DFT results

compound	symmetry	system	measured	theory	atomic volume [Å³ per atom]
ZrTe	P-6m2	-	volume 23.63 Å³/atom (diffraction)	revTPSS	23.6
Ga2Al4NP5	P3m1	-	-	PET-OMAD-S (machine-learned potential)	18.8
InSbSe3	R3m	-	-	PBEsol	24.3
Mg2Zn3O5	R3m	-3% (10-10) biaxial strain	-	PBEsol	11.5